Simulation summary

As measured, SnO2 (P42/mnm) has a volume of 11.92 Å³/atom (diffraction). At the PBEsol level, rutile tin(IV) oxide shows a V/N of 12.2 A^3/atom.
According to SevenNet-l3i5 (machine-learned potential), CaIn2SiO6 (Cc) has a V/N of 13.6 A^3/atom.